Simulation summary

When a neutral Si vacancy defect (v_Si) in C11b niobium disilicide (27-site supercell) is calculated with DFT (PBE), the electronic density of states near the Fermi level (within about 0.4 eV) is 0.405 states/eV per atom.
We ran r2SCAN meta-GGA on a neutral N vacancy (site 3 of 4) in Ti2AlN3 (P-1) (36-atom cell) and found that its electronic density of states near the Fermi level (within about 0.4 eV) is 0.257 states/eV per atom.
When Ga₃Ta₂ (P4/m) is calculated with PET-MAD-S 1.6 (machine-learned potential), the minimum optical phonon frequency ω_min at the Γ point (imaginary modes negative) is 84.39 cm^-1.
When a neutral Hf vacancy in HfZrN2 (P-6m2) (under -1.2% of biaxial strain in the (0001) plane, 36-atom cell) is calculated with DFT (PBEsol), the electronic density of states near the Fermi level (within about 0.4 eV) is 0.270 states/eV per atom.
When Zn₂PI (P3m1) is calculated with DFT (PBEsol), the V/N is 25.1 A^3/atom.
When Hg₂MgLi₄Ge (R3m) is calculated with DFT (PBEsol), the electronic density of states near the Fermi level (within about 0.2 eV) is 0.247 states/eV per atom, the polycrystalline shear modulus in the Voigt-Reuss-Hill approximation is 20.88 GPa, the Hill-averaged Young's modulus is 53.78 GPa, the stiffness matrix element C11 is 81.25 GPa, the stiffness matrix element C12 is 27.65 GPa and the stiffness matrix element C13 is 16.43 GPa.
When tetragonal thallium indium diselenide is calculated with HSE06@PBE, the calculated VBM–CBM gap is 0.91 eV. As measured, it has a band gap of 1.22 eV (single crystal, 300 K, indirect).
We ran r2SCAN meta-GGA on a 2D form of InSbSe₃ (C2/m) (2 monolayers) and found that its vacuum work function is 5.49 eV.
When tolbachite (copper(II) chloride) is calculated with r2SCAN+D3(BJ), the largest local spin magnetic moment μ_spin is 0.563 μ_B. Measurements on it find an ordered moment of 0.5 μB (for Cu, at 2 K, by neutron diffraction, on a powder).
We ran MACE-MPA-0 (machine-learned potential) on a neutral Zr vacancy defect (v_Zr) in ZrHfCN (Pmn2₁) (vs. pure elements, 32 atoms/cell) and found that its E_f is 5.55 eV.
When Ta3Zr2NbSn2 (Pm) is calculated with PET-MAD-S 1.6 (machine-learned potential), the V/N is 19.7 A^3/atom.
We ran HSE06@PBE on GeSi₉ (Cm) and found that its calculated widest band gap in the vicinity of the Fermi level is 1.087 eV and its calculated electronic gap between occupied and empty levels is 1.087 eV.
When the (11-20) surface of WC-type NbN (P-6m2) (8.8 Å film) is calculated with DFT (PBE), the vacuum work function is 4.13 eV. Measurements on NbN (phase not stated) find a work function of 3.92 eV.
When a 2D form of MoSSe (P3m1) (5 monolayers) is calculated with r2SCAN+rVV10 (remark: doubtful: the gap is so narrow that the bands may be crossed or inverted), the calculated VBM–CBM gap is 0.06 eV. Measurements on MoSSe (P3m1) find an optical gap of 1.78 eV (film, 1 layer, 0 K, photoluminescence of the neutral exciton).
We ran DFT (PBE) on the (100) face of NiCoIrSi₆ (Imm2) (film thickness 5.7 Å) and found that its electronic density of states near the Fermi level (within about 0.2 eV) is 0.419 states/eV per atom.
When a neutral Al-on-Ga antisite (next to 2 N and 2 P) in Ga3Al3NP5 (Cm) (36-atom cell, from the pure elements) is calculated with DFT (PBEsol) (remark: doubtful: it includes the strain energy of another functional's geometry), the E_f is -0.85 eV.